Computed values

DFT-r2SCAN predicts that hexagonal UPtAs (P6_3/mmc, hexagonal) has an energy released on reaction with ice of 1.89 eV per molecule.

DFT-r2SCAN predicts that tetragonal YCuAsP (P4/nmm, tetragonal) has a mass per unit volume of 6.04 g/cm^3, a crystal binding energy relative to isolated atoms of 4.56 eV/atom and a D(E_F) of 0.177 per eV per atom.

r2SCAN+rVV10 predicts that hexagonal CsBa(CO3)F (P-6m2, hexagonal) has a volume of 19.4 Å³ per atom.

DFT-r2SCAN predicts that orthorhombic SrNiPt4Sb3 (Cmcm, orthorhombic) has a volume of 20.8 Å³ per atom.

PBEsol+DMFT at 600 K, paramagnetic predicts that cubic Mn7O8 (Fm-3m, cubic) (double counting: following, kelvin: 600) has a gap in the paramagnetic DMFT spectral function of 3.3 eV, a max. long-lived local moment m_z (DMFT, PM phase) of 4.8 μB and a largest instantaneous local magnetic moment along one axis from DMFT of 4.85 μB.

DFT-r2SCAN predicts that tetragonal KFeF3 (I4/mcm, tetragonal) has a net magnetization of 0.00 μ_B/atom.

r2SCAN+rVV10 predicts that trigonal Cs3Zn4Sb5O18 (P321, trigonal) has a net magnetization of 0.00 μ_B/atom.

DFT-PBE predicts that 2H-BaMnO3 (P6_3/mmc, hexagonal) has a maximum atomic magnetic moment μ_max of 2.20 μB, a net magnetization of 0.00 T and an energy advantage of parallel spin alignment over the best alternative arrangement of -235 meV per magnetic atom. In experiments on it, the ordered moment is 1.31 μB (for Mn, 1.7 K, neutron powder diffraction).

DFT-HSE06 gives monoclinic LiGdO2 (P2_1/c, monoclinic) a maximum atomic magnetic moment μ_max of 6.87 μB, a net magnetization of 0.00 T and an energy advantage of parallel spin alignment over the best alternative arrangement of -2 meV per magnetic atom.

r2SCAN+rVV10 gives hexagonal PbI2 (P6_3/mmc, hexagonal) a calculated band-gap energy of 2.21 eV. When PbI2 (hexagonal, P-3m1) is measured, the band gap is 2.32 eV (298 K).

DFT-r2SCAN gives monoclinic RbAu3P6 (P2/m, monoclinic) a mass per unit volume of 6.05 g/cm^3, an energy relative to competing phases of -17 meV per atom and a crystal binding energy relative to isolated atoms of 3.43 eV/atom.

DFT-r2SCAN gives Ni8MnS8 (Fm-3m) an E_form of -0.51 eV/atom.